Computed values

monoclinic LaPO4 by PET-MAD, Reuss's bound at 300 K, on a structure that the potential relaxed and DFT didn't -> bulk modulus 102 GPa; vs expt.: bulk modulus 125 GPa (single crystal, high-pressure single-crystal X-ray diffraction)
body-centered cubic K by RPBE -> bulk modulus 3 GPa; vs expt.: bulk modulus 3.2 GPa (experimental value quoted from Kittel's table)
magnesite (MgCO3) in R-3c by BLYP -> bulk modulus 99 GPa; vs expt.: bulk modulus 114.7 GPa (Brillouin scattering)
LiCrGe2O6 in P21/c by LDA -> bulk modulus 117 GPa